Computed values

| compound | space group | system | functional | V/N [Å3/atom] | experimental value |
|---|---|---|---|---|---|
| In7Ga8Al16CrO48 | C2 | - | r2SCAN | 11.5 | - |
| Bi$_3$InS$_6$ | R3m | - | rev-vdW-DF2 | 25.2 | - |
| AgCuHgSiSe$_4$ | Pc | - | r2SCAN+rVV10 | 23.7 | - |
| zinc-blende GaN | F$\bar{4}$3m | no spin | r2SCAN | 11.4 | GaN (P63mc): volume = 11.52 Å³/atom (diffraction) |
| Ca$_3$Pt$_2$Bi$_3$ | Cmcm | - | r2SCAN | 26.2 | - |
| Li5Ni3Sn2O10 | P1 | - | r2SCAN+U | 9.4 | - |
| AlAsS$_3$ | C2/m | - | optB86b-vdW | 21.4 | - |
| Na$_2$SnSe$_3$ | P2$_1$/c | - | HSE06 | 29.0 | - |
| La$_3$ScAl$_8$ | R3m | - | r2SCAN | 21.4 | - |
| CuGeAsSe | Pca2$_1$ | - | r2SCAN | 21.8 | - |
| SbS$_2$ | C2/m | - | r2SCAN+rVV10 | 23.9 | - |
| Na$_4$SiO$_4$ | P$\bar{1}$ | - | r2SCAN | 12.6 | volume = 12.71 Å³/atom (diffraction) |
| double perovskite Ba$_2$CaIrO$_6$ | - | - | r2SCAN | 14.7 | volume = 14.63 Å³/atom (298 K, diffraction) |
| CaHfN$_2$ | R$\bar{3}$m | no spin | r2SCAN | 13.0 | - |
| Ag2CdSnSe3S | Pc | - | r2SCAN+rVV10 | 26.7 | - |
| BaSrZr$_2$O$_6$ | I4mm | - | r2SCAN | 14.6 | - |
| Al$_{16}$CrSn$_7$O$_{32}$ | Cm | - | r2SCAN | 13.8 | - |
| Cd$_3$Pt(H$_2$PO$_3$)$_8$·4H$_2$O | P1 | - | r2SCAN+rVV10 | 10.1 | - |
| Ni$_3$RuSi$_4$ | Pm | - | r2SCAN | 12.3 | - |
| Zn2TeS | I-42d | - | r2SCAN+rVV10 | 23.4 | - |
| Ca$_7$Ni$_{12}$VO$_{32}$ | P1 | - | r2SCAN+U | 11.0 | - |
| NiGa$_{15}$Si$_8$Te$_8$ | C2 | - | r2SCAN+rVV10 | 24.9 | - |
| SrPb$_2$Cl$_6$ | Pnma | - | r2SCAN | 26.4 | - |
| NdAlGe | I41md | - | r2SCAN | 22.2 | - |
| Ca$_7$TiSn$_4$Se$_{16}$ | C2/m | - | r2SCAN | 27.7 | - |
| RhHf$_7$(P$_2$O$_7$)$_8$ | P1 | - | r2SCAN0 | 14.2 | - |
| Nb3GaC2 | P63/mmc | - | r2SCAN | 13.3 | - |
| ScTi$_2$N$_3$ | C2/m | - | r2SCAN | 10.0 | - |
| Hf$_{24}$Mo$_8$C$_{32}$N | P1 | no spin | r2SCAN | 11.9 | - |
| Co$_3$Ni | P6$_3$/mmc | - | r2SCAN | 10.6 | - |
| Cr$_2$VO$_6$ | P4$_2$/mnm | - | r2SCAN | 9.6 | - |
| LaPd$_2$Zn$_9$ | I4$_1$/amd | - | r2SCAN | 16.0 | - |